## rhombohedral K2AtCl in R-3m
r2SCAN+rVV10 shifted to the HSE06 gap results
refractive index extrapolated to infinite wavelength: 1.72
ε_∞: 2.96
refractive index n (λ = 589 nm): 1.76
zero-frequency electronic birefringence Δn(0): 0.006
Δn at 589 nm: 0.006
Abbe no.: 26

## trigonal Y2O2CN2 in P-3m1
r2SCAN shifted to the HSE06 gap results
refractive index extrapolated to infinite wavelength: 1.94
ε_∞: 3.77
refractive index n (λ = 589 nm): 1.98
zero-frequency electronic birefringence Δn(0): 0.319
Δn at 589 nm: 0.349
Abbe no.: 37

## monoclinic C2H8AgClN2O4 in P21/c
r2SCAN+rVV10 shifted to the HSE06 gap results
refractive index extrapolated to infinite wavelength: 1.69
ε_∞: 2.84
refractive index n (λ = 589 nm): 1.71
zero-frequency electronic birefringence Δn(0): 0.009
Δn at 589 nm: 0.011
Abbe no.: 52

## trigonal KSbTeSe in P3m1
r2SCAN+rVV10 shifted to the HSE06 gap results
refractive index extrapolated to infinite wavelength: 3.41
ε_∞: 11.6
refractive index n (λ = 589 nm): 4.63
zero-frequency electronic birefringence Δn(0): 0.505
Δn at 589 nm: 1.550
direct absorption onset at α = 1 μm⁻¹: 1.79 eV

## rhombohedral LiTi2As3O12 in R-3c
r2SCAN shifted to the HSE06 gap results
refractive index extrapolated to infinite wavelength: 1.86
ε_∞: 3.45
refractive index n (λ = 589 nm): 1.90
zero-frequency electronic birefringence Δn(0): 0.010
Δn at 589 nm: 0.014
Abbe no.: 26

## rhombohedral Be2BiCsBr8 in R-3
r2SCAN+rVV10 shifted to the HSE06 gap results
refractive index extrapolated to infinite wavelength: 2.03
ε_∞: 4.12
refractive index n (λ = 589 nm): 2.12
zero-frequency electronic birefringence Δn(0): 0.021
Δn at 589 nm: 0.031
Abbe no.: 15

## tetragonal CuSrF4 in I4/mcm
r2SCAN shifted to the HSE06 gap results
refractive index extrapolated to infinite wavelength: 1.47
ε_∞: 2.17
refractive index n (λ = 589 nm): 1.48
zero-frequency electronic birefringence Δn(0): 0.019
Δn at 589 nm: 0.021
Abbe no.: 86

## orthorhombic GeO2 in Pbcn
r2SCAN shifted to the HSE06 gap results
refractive index extrapolated to infinite wavelength: 1.92
ε_∞: 3.70
refractive index n (λ = 589 nm): 1.95
zero-frequency electronic birefringence Δn(0): 0.049
Δn at 589 nm: 0.048
Abbe no.: 50
measured: GeO2 (P42/mnm): electronic permittivity = 4.1 (in the basal plane); GeO2 (hexagonal, P3121): size of the birefringence = 0.04; GeO2 (quartz, P3121): refractive index = 1.735

## tetragonal MnCsI2Cl in P4/mmm
r2SCAN+U+rVV10 shifted to the HSE06 gap results
refractive index extrapolated to infinite wavelength: 1.99
ε_∞: 3.95
refractive index n (λ = 589 nm): 2.06
zero-frequency electronic birefringence Δn(0): 0.102
Δn at 589 nm: 0.131
Abbe no.: 19

## RbAuZrTe3 in P21/m
r2SCAN shifted to the HSE06 gap with spin–orbit coupling results
refractive index extrapolated to infinite wavelength: 3.23
ε_∞: 10.4
refractive index n (λ = 589 nm): 3.53
zero-frequency electronic birefringence Δn(0): 0.625
Δn at 589 nm: 0.752
direct absorption onset at α = 1 μm⁻¹: 0.72 eV

## CsKBi2O4 in C2
r2SCAN shifted to the HSE06 gap results
refractive index extrapolated to infinite wavelength: 1.96
ε_∞: 3.85
refractive index n (λ = 589 nm): 2.03
zero-frequency electronic birefringence Δn(0): 0.164
Δn at 589 nm: 0.192
Abbe no.: 19

## LaCu2PuO2Te2 in P4mm
r2SCAN shifted to the HSE06 gap results
refractive index extrapolated to infinite wavelength: 2.73
ε_∞: 7.46
refractive index n (λ = 589 nm): 2.97
zero-frequency electronic birefringence Δn(0): 0.048
Δn at 589 nm: 0.283
direct absorption onset at α = 1 μm⁻¹: 1.93 eV

## triclinic C18H20MnN4O6S2 in P-1
r2SCAN+rVV10 shifted to the HSE06 gap results
refractive index extrapolated to infinite wavelength: 1.79
ε_∞: 3.21
refractive index n (λ = 589 nm): 1.93
zero-frequency electronic birefringence Δn(0): 0.385
Δn at 589 nm: 0.616
direct absorption onset at α = 1 μm⁻¹: 2.28 eV

## tetragonal Bi2NdO4I in P4/mmm
r2SCAN shifted to the HSE06 gap results
refractive index extrapolated to infinite wavelength: 2.43
ε_∞: 5.89
refractive index n (λ = 589 nm): 2.59
zero-frequency electronic birefringence Δn(0): 0.135
Δn at 589 nm: 0.185
direct absorption onset at α = 1 μm⁻¹: 2.53 eV

## monoclinic SrV2(PO4)2·2H2O in C2/m
r2SCAN+U shifted to the HSE06 gap results
refractive index extrapolated to infinite wavelength: 1.72
ε_∞: 2.96
refractive index n (λ = 589 nm): 1.74
zero-frequency electronic birefringence Δn(0): 0.025
Δn at 589 nm: 0.032
Abbe no.: 54

## BAsO3 in P21/c
r2SCAN+rVV10 shifted to the HSE06 gap results
refractive index extrapolated to infinite wavelength: 1.79
ε_∞: 3.22
refractive index n (λ = 589 nm): 1.82
zero-frequency electronic birefringence Δn(0): 0.085
Δn at 589 nm: 0.092
Abbe no.: 41

## trigonal DyTmO2CN2 in P3m1
r2SCAN shifted to the HSE06 gap results
refractive index extrapolated to infinite wavelength: 1.95
ε_∞: 3.80
refractive index n (λ = 589 nm): 1.98
zero-frequency electronic birefringence Δn(0): 0.330
Δn at 589 nm: 0.360
Abbe no.: 39

## trigonal CdPb2I6 in P-31m
r2SCAN shifted to the HSE06 gap with spin–orbit coupling results
refractive index extrapolated to infinite wavelength: 2.46
ε_∞: 6.05
refractive index n (λ = 589 nm): 2.72
zero-frequency electronic birefringence Δn(0): 0.097
Δn at 589 nm: 0.163
direct absorption onset at α = 1 μm⁻¹: 2.61 eV

## SrCaPb2Cl8 in P2/m
r2SCAN shifted to the HSE06 gap with spin–orbit coupling results
refractive index extrapolated to infinite wavelength: 1.86
ε_∞: 3.45
refractive index n (λ = 589 nm): 1.91
zero-frequency electronic birefringence Δn(0): 0.057
Δn at 589 nm: 0.063
Abbe no.: 22

## Ca2OsH6 in Fm-3m
r2SCAN shifted to the HSE06 gap results
refractive index extrapolated to infinite wavelength: 2.09
ε_∞: 4.36
refractive index n (λ = 589 nm): 2.14
Abbe no.: 28
direct absorption onset at α = 1 μm⁻¹: 4.62 eV
calculated absorption onset energy minus bandgap: 0.63 eV

## Zn2GeSe4 in I-4
r2SCAN shifted to the HSE06 gap results
refractive index extrapolated to infinite wavelength: 2.64
ε_∞: 6.98
refractive index n (λ = 589 nm): 2.97
zero-frequency electronic birefringence Δn(0): 0.041
Δn at 589 nm: 0.030
direct absorption onset at α = 1 μm⁻¹: 2.07 eV

## orthorhombic AuPSe in Pca21
r2SCAN+rVV10 shifted to the HSE06 gap results
refractive index extrapolated to infinite wavelength: 3.91
ε_∞: 15.3
refractive index n (λ = 589 nm): 5.21
zero-frequency electronic birefringence Δn(0): 1.234
Δn at 589 nm: 2.653
direct absorption onset at α = 1 μm⁻¹: 1.15 eV

## orthorhombic BiPbO2I in Cmcm
r2SCAN shifted to the HSE06 gap results
refractive index extrapolated to infinite wavelength: 2.45
ε_∞: 6.00
refractive index n (λ = 589 nm): 2.59
zero-frequency electronic birefringence Δn(0): 0.123
Δn at 589 nm: 0.148
Abbe no.: 14

## Ba2Cu3O5 in Cmmm
r2SCAN shifted to the HSE06 gap results
refractive index extrapolated to infinite wavelength: 2.39
ε_∞: 5.70
refractive index n (λ = 589 nm): 2.65
zero-frequency electronic birefringence Δn(0): 0.891
Δn at 589 nm: 1.279
direct absorption onset at α = 1 μm⁻¹: 2.97 eV